DFT results

| Formula | Symmetry | Case | Theory | Remark | Result | expt. |
|---|---|---|---|---|---|---|
| orthorhombic Bi3B5O12 | Pnma, orthorhombic | scheme: MBD-FI, parts: layers | HSE06+MBD-FI (on r2SCAN+rVV10's structures) | - | HSE06+MBD-FI exfoliation energy 57.06 meV/Å^2 | - |
| tetragonal LiCd2GaTe4 | I-4, tetragonal | - | r2SCAN+rVV10 | - | compression modulus 37 GPa | - |
| 4H-SnS2 | P63mc, hexagonal | Fe_Sn | r2SCAN+rVV10, against HSE06's band edges | - | donor level below the CBM 1.59 eV; defect acceptor level above the valence band edge 1.38 eV; min(E_T − E_V, E_C − E_T) for the deepest defect level 0.77 eV; defect emission peak energy 1.14 eV; classical carrier capture barrier ΔE_b 1.31 eV | - |
| tetragonal Hf2Ga | I4/mcm, tetragonal | (103) face | r2SCAN meta-GGA | - | workfunction 3.75 eV | - |
| orthorhombic YInN2 | Pna21, orthorhombic | - | HSE06 with spin-orbit coupling where it matters, at 300 K | - | conduction-band DOS effective mass from HSE06 0.37 mₑ | - |
| monoclinic Mg5CdO6 | C2/m, monoclinic | (131) face | r2SCAN meta-GGA | - | VBM depth below vacuum 5.10 eV | - |
| Tl2CN2 | P-1 | - | r2SCAN+rVV10 | - | formation energy from the elements 0.06 eV/atom | - |
| trigonal Zr2O | P-3m1, trigonal | - | r2SCAN meta-GGA | - | magnetic moment 0.00 μ_B/atom | - |
| Gd3In5O12 | Ia-3d | - | r2SCAN meta-GGA | - | cell volume per atom 14.0 Å3/atom | - |
| tetragonal zircon BiVO4 | I41/amd | start: r²SCAN | GW (G0W0@r2SCAN) | - | calculated bandgap 4.30 eV | - |
| Fe4CoSi | P4/mmm | - | r2SCAN meta-GGA | - | compression modulus 197 GPa | - |
| monoclinic Cu11Ag9 | Cm, monoclinic | (20-1) face | the study of adsorption in HSE06 (starting from r2SCAN's structures) | on one of two sides that nearly tie | sulfur adsorption energy calculated with the HSE06 hybrid functional -1.126 eV | - |
| Zn2AlO2N | Cmc21 | - | HSE06 hybrid DFT | - | calculated minimum direct band gap 3.04 eV; density 4.99 g/cc; energy relative to competing phases 53 meV atom⁻¹ | - |
| La3ScO6 | R-3 | no spin | r2SCAN meta-GGA | - | formation energy from the elements -3.71 eV/atom | - |
| tetragonal CaIn | I4/mmm, tetragonal | - | r2SCAN+rVV10 | - | formation energy from the elements -0.59 eV/atom | - |
| Ag2SnTe2Se | Cmc21 | - | r2SCAN meta-GGA | - | calculated bandgap 0.16 eV | - |
| orthorhombic BaZn2Si2O7 | Cmcm, orthorhombic | (110) face | band alignment (HSE06, as a correction to r2SCAN) | about 1.3 eV less on a face of like energy | HSE06 VBO for holes coming from InP 2.37 eV | - |
| hexagonal WCo | P63/mmc, hexagonal | (10-10) face, without spin polarization | DFT (PBEsol) | - | surface energy γ 3.46 J/m² | - |
| Sc8OsV7O32 | C2 | - | r2SCAN meta-GGA | - | max. atomic moment 1.20 μB; magnetisation μ_0M 0.00 T; magnetic energy difference ΔE = E_other − E_FM (lowest-energy other order) -7 meV per magnetic atom | - |
| anorpiment (As2S3) | P-1 | - | r2SCAN+rVV10 | - | formation energy from the elements -0.17 eV/atom | As2S3 (orpiment, P21/c): formation enthalpy -96.2 kJ/mol (298.15 K) |
| α-Ni2SiO4 | - | - | r2SCAN meta-GGA | - | cell volume per atom 10.1 Å3/atom | volume 10.11 Å³/atom (diffraction) |
| hexagonal InTa7O19 | P-6c2, hexagonal | (10-10) face | r2SCAN meta-GGA | - | surface energy γ 1.17 J/m² | - |
| BaMn2As2 | I4/mmm | - | r2SCAN meta-GGA | - | magnetic moment 0.00 μ_B/atom | - |
| trigonal GeSb4Se7 | P-3m1, trigonal | - | HSE06 hybrid DFT | - | calculated minimum direct band gap 0.38 eV; bandgap calculated with spin–orbit coupling (SOC) 0.27 eV | - |